Computed values

MACE-MPA-0 (machine-learned potential) run on Ca2Cl6LiNa (#146), superlattice period 2 + 2 finished: volume = 26 Å³ per atom
MACE-MPA-0 (machine-learned potential) run on tetragonal CrB (I41/amd) finished: volume = 8 Å³ per atom [lab value: CrB (Cmcm): volume 8.55 Å³/atom (diffraction)]
PBEsol run on Pd2CuNiIn4Bi2 (P3m1), 2 + 2 superlattice finished: volume = 21 Å³ per atom
PBEsol run on Cu2GeTeSe2 (Cmc21) finished: volume = 23 Å³ per atom
PBEsol run on AgCo2Cu2Ni (#38), superlattice period 1 + 1 finished: volume = 12 Å³ per atom
PBEsol run on SrSe2Te (P-421m) finished: volume = 26 Å³ per atom
r2SCAN run on AgHgAlGaO4 (P3m1), 1 + 1 superlattice finished: volume = 12 Å³ per atom
SOGGA run on La2AuZnSiGe (P-6m2), 1 + 1 superlattice finished: volume = 22 Å³ per atom